With MACE-MPA-0 (machine-learned potential), we obtain for In3P2Sb [Imm2] an elastic Debye temperature of 229.2 K.
With MACE-MPA-0+D3(BJ) (machine-learned potential), we obtain for In2Al2PAs3 [Pmm2] an elastic Debye temperature of 284.4 K.
With LDA, we obtain for Ga2InScO6 [P-3m1] an elastic Debye temperature of 563.8 K.
Calculations on InGa2AlSb4 [Pm] with PET-OMAD-S (machine-learned potential) yield an elastic Debye temperature of 228.9 K.
With r²SCAN, we obtain for NbHfC2 [P4/mmm] an elastic Debye temperature of 644.2 K.
In the lab, GaSb (F-43m) shows a Debye temperature of 266 K. With r²SCAN+D3(BJ), we obtain for wurtzite GaSb [P63mc] an elastic Debye temperature of 267.0 K.
With GGA-PBEsol, we obtain for Ca3GeSe4 [Pmmm] an elastic Debye temperature of 320.5 K.
Calculations on Mg3HgS3Se [P3m1] with GGA-PBE yield an elastic Debye temperature of 246.1 K.
Experimentally, InBi (P4/nmm) has a Debye temperature of 139.8 K (calorimetric, low-temperature specific heat). Calculations on indium monobismuthide [P63/mmc] with PET-OMat-S (machine-learned potential) yield an elastic Debye temperature of 90.64 K.
In experiments on FeNi3 (phase not stated), the Debye temperature is 400 K (calorimetric, approximate value, specific heat). Calculations on awaruite (FeNi3) with LDA yield an elastic Debye temperature of 535.7 K.
Experimentally, AlP (F-43m) has a Debye temperature of 687 K (300 K). Calculations on wurtzite aluminum monophosphide [P63mc] with PBE+D3(BJ) yield an elastic Debye temperature of 541.4 K.
Calculations on In4P3As [Pm] with GFN1-xTB (tight binding) yield an elastic Debye temperature of 240.2 K.